Computed values

HSE06 hybrid DFT run on Ca3SSe2 (P-3m1, #164), P = 1 GPa finished: computed Eg (direct) = 3.976 eV
HSE06 hybrid DFT run on Cd2HfO4 (C2/m), +1.5% biaxial strain in the (001) plane finished: computed Eg (direct) = 3.188 eV, strain energy per atom = 1.746 meV/atom, mean in-plane normal stress in the tension-positive convention = 1.223 GPa
HSE06 hybrid DFT run on AgTlSe (Pnma, #62) finished: computed Eg (direct) = 1.247 eV
DD-RSH-CAM run on Ga2Al3P2Sb3 (R3m, #160), P = 3 GPa finished: computed Eg (direct) = 1.019 eV
HISS run on PbCaS2 (R-3m, #166) finished: computed Eg (direct) = 2.703 eV
HSE06 hybrid DFT run on aluminium oxide (Al2O3) (R3m, #160) finished: computed Eg (direct) = 6.060 eV; vs measured: Al2O3 (R-3c): band gap 8.8 eV
r2SCAN meta-GGA run on tetragonal hafnium dioxide, (001) biaxial strain, ε = -2.4% finished: computed Eg (direct) = 5.383 eV; vs measured: unstrained HfO2 (phase not stated): smallest direct gap 5.9 eV
evGW0@r²SCAN run on AlSb2O4Br (P4/mmm, #123) finished: computed Eg (direct) = 2.829 eV, median optical transition energy = 6.943 eV